DFT results

HSE06 predicts that Ge1 K2 S3 Se1 Th1 (No. 6) (same cell size and shape as K₂ThSnSeS₃) has a calculated band gap of 2.56 eV. HSE06 predicts that InAs (P63/mmc) has a calculated band gap of 0.00 eV. In the lab, InAs (zincblende, F-43m) shows a band gap of 0.36 eV (300 K, direct). CAM-B3LYP predicts that ordered Ba₀.₂₅Sr₀.₇₅S (No. 65) has a calculated band gap of 6.21 eV. HSE06 predicts that ZrTiW2N2 (Amm2) has a calculated band gap of 0.00 eV. HSE06 predicts that C4 Hf1 Si1 Ti2 (No. 156) has a calculated band gap of 1.38 eV. PBEsol+SOC gives Ag1 Ga1 V2 (No. 123) a calculated band gap of 0.00 eV. PBEsol gives Nb2 Zn1 (No. 139) a calculated band gap of 0.00 eV. HISS predicts that Cd1 Li2 S4 Sn1 (No. 121) has a calculated band gap of 3.60 eV. Experimentally, Cd1 Li2 S4 Sn1 (Pmn21) has a band gap of 3.26 eV (powder, diffuse reflectance). evGW@r²SCAN predicts that F1 Sc1 Se1 (No. 12) has a calculated band gap of 4.01 eV. HISS predicts that In1 Pt3 (No. 65) has a calculated band gap of 0.00 eV. Experiment gives In1 Pt3 (Cu3Au type, Pm-3m) a band gap of 0 eV (a metal, no gap). r2SCAN gives rutile SnO2 (P42/mnm) (+4.5% shear strain between [001] and [110]) a calculated band gap of 1.71 eV. In the lab, unstrained SnO2 (P42/mnm) shows a band gap of 3.6 eV (300 K, optical). PBEsol gives MgSn4Se5 (R-3m) (-0.5% biaxial strain in the (0001) plane) a calculated band gap of 0.00 eV. HSE06 predicts that C2 Ge5 Hf1 Si6 (No. 160) has a calculated band gap of 0.00 eV. EV93 gives MoTaC2 (P63/mmc) (on the lattice of MoVC2) a calculated band gap of 0.00 eV. HSE06 predicts that Sr2AgCu (R3m) has a calculated band gap of 0.00 eV. HSE06 gives O1 Zn1 (No. 216) a calculated band gap of 2.38 eV. Measurements on it find a band gap of 3.27 eV (zinc blende).